Computed values

Al (space group Fm-3m, #225) by PET-OMAD-S (machine-learned potential) => cell volume per atom 16.2 Å³/atom; vs expt.: volume = 16.41 Å³/atom (diffraction)
wurtzite BP by GGA-PBEsol => cell volume per atom 11.5 Å³/atom; vs expt.: BP (F-43m): volume = 11.68 Å³/atom (diffraction)
barium nickel phosphide (BaNi2P2) (space group I4/mmm, #139) by PET-OMAD-S (machine-learned potential) => cell volume per atom 17.8 Å³/atom
ordered K1.25Na0.75O (space group P-43m, #215) by GGA-PBEsol => cell volume per atom 18.9 Å³/atom
BaAlSiH (space group P3m1) by GGA-PBEsol => cell volume per atom 20.3 Å³/atom
A15 V3Pt (space group Pm-3n) by SevenNet-0 (machine-learned potential) => cell volume per atom 14.0 Å³/atom; vs expt.: volume = 13.89 Å³/atom (diffraction)
H-phase Ti2CS, -2% biaxial strain in the (0001) plane by PW91 => cell volume per atom 12.2 Å³/atom; vs expt.: unstrained Ti2CS (P63/mmc): volume = 12.49 Å³/atom (diffraction)
magnesium silver antimonide (MgAgSb) (space group F-43m, #216), at 1.5 GPa by PET-OMAD-S (machine-learned potential) => cell volume per atom 22.1 Å³/atom; vs expt.: MgAgSb (I-4c2) at ambient pressure: volume = 22.27 Å³/atom (diffraction)
Ir3Pd intermetallic (space group Pm-3m, #221) by GGA-PBEsol => cell volume per atom 14.2 Å³/atom
platinum gallium phosphide (Pt5GaP) (space group P4/mmm, #123) by r²SCAN => cell volume per atom 15.1 Å³/atom
MgGeP2 (space group R-3m, #166) by GGA-PBEsol => cell volume per atom 17.5 Å³/atom
half-Heusler TiNiSn (space group F-43m) by GGA-PBEsol => cell volume per atom 16.9 Å³/atom; vs expt.: volume = 17.44 Å³/atom (diffraction)
tantalum molybdenum nitride (TaMoN2) (space group P-6m2, #187) by GGA-PBE => cell volume per atom 10.6 Å³/atom
vanadium tungsten silicide (VWSi) (space group F-43m, #216) by GGA-PBEsol => cell volume per atom 16.7 Å³/atom
rutile GeO2 (space group P42/mnm, #136) by PET-MAD-S 1.6 (machine-learned potential) => cell volume per atom 9.3 Å³/atom; vs expt.: volume = 9.22 Å³/atom (diffraction)
fluorite-type NiSi2, at 8 GPa by GFN1-xTB (tight binding) => cell volume per atom 14.0 Å³/atom; vs expt.: NiSi2 (Fm-3m) at ambient pressure: volume = 13.17 Å³/atom (diffraction)